A sheet of CrSCl (bilayer, one layer rotated by 180°, Cl directly above Cl) was studied in rVV10, where its magnetic moment equals 1.0 μ_B/atom.
Within PBEsol, FeReAu2Ga4 (Pmm2) (1 + 1 superlattice) is found to have a magnetic moment of 0.2 μ_B/atom.
Co<sub>2</sub>AgAl (P4/mmm) was studied in HSE06, where its magnetic moment equals 0.8 μ_B/atom.
Within HSE06, L12 MnNi<sub>3</sub> (Pm-3m) is found to have a magnetic moment of 1.4 μ_B/atom. Measurements on MnNi3 (Pm-3m) find a saturation moment per atom of 1.1 μB (Cu3Au type, 0 K, ordered).
Within LDA, Co<sub>6</sub>AlGa (P4/nmm) (superlattice, 2/2 stacking) is found to have a magnetic moment of 0.8 μ_B/atom.
Within AM05, MnCoFe<sub>6</sub>Pd<sub>2</sub>Ni<sub>2</sub> (Pm) (superlattice, 1/1 stacking) (remark: doubtful) is found to have a magnetic moment of 1.3 μ_B/atom.
CoRu<sub>2</sub>Sb (P4/mmm) was studied in LDA (remark: not the ground state), where its magnetic moment equals 0.3 μ_B/atom.
NbVTe<sub>4</sub> (P-3m1) (superlattice, 1/1 stacking) was studied in optPBE-vdW, where its magnetic moment equals 0.2 μ_B/atom.
Within r2SCAN, TaTiCo2 (P4/mmm) (1 + 1 superlattice) is found to have a magnetic moment of 0.7 μ_B/atom.
MoWCoNi (P4/nmm) (superlattice, 1/1 stacking) was studied in LDA, where its magnetic moment equals 0.0 μ_B/atom.
1T-CrTe<sub>2</sub> was studied in HSE06, where its magnetic moment equals 0.9 μ_B/atom. Experimentally, it has a saturation moment per atom of 0.5667 μB.
Fe2In (P-3m1) was studied in LDA, where its magnetic moment equals 1.5 μ_B/atom.
GdLuCu2Si2 (P-3m1) (1 + 1 superlattice) was studied in PBEsol+SOC, where its magnetic moment equals 1.2 μ_B/atom.
Within HSE06, Co<sub>4</sub>Ni<sub>4</sub>N (Pmm2) (superlattice, 2/2 stacking) is found to have a magnetic moment of 1.1 μ_B/atom.
KRbGd<sub>2</sub>Se<sub>2</sub>S<sub>2</sub> (P2/m) (superlattice, 1/1 stacking) was studied in r2SCAN, where its magnetic moment equals 1.8 μ_B/atom.
Within PBEsol+SOC, Gd<sub>3</sub>GaO (Pm-3m) is found to have a magnetic moment of 4.2 μ_B/atom.
Within r2SCAN, CrTi<sub>2</sub>HfN<sub>4</sub> (Cm) is found to have a magnetic moment of 0.1 μ_B/atom.
Within HISS, MgMnSe<sub>2</sub> (P4/nmm) (superlattice, 2/2 stacking) (remark: not the ground state) is found to have a magnetic moment of 1.2 μ_B/atom.
VWO<sub>4</sub> (P2<sub>1</sub>/m) (superlattice, 4/4 stacking) was studied in HSE06, where its magnetic moment equals 0.2 μ_B/atom.
Ru<sub>2</sub>CoNi<sub>2</sub>Al<sub>3</sub> (R3m) was studied in MS0, where its magnetic moment equals 0.4 μ_B/atom.
ErPdAsP (P4/nmm) was studied in r2SCAN, where its magnetic moment equals 0.7 μ_B/atom.
ZrMnGaC (P-6m2) was studied in AM05, where its magnetic moment equals 0.3 μ_B/atom.
Within r2SCAN-L, MnRhZn<sub>2</sub> (P4/mmm) is found to have a magnetic moment of 1.0 μ_B/atom.
Within LDA, Ni<sub>6</sub>CuAu (P2/m) (superlattice, 1/1 stacking) is found to have a magnetic moment of 0.4 μ_B/atom.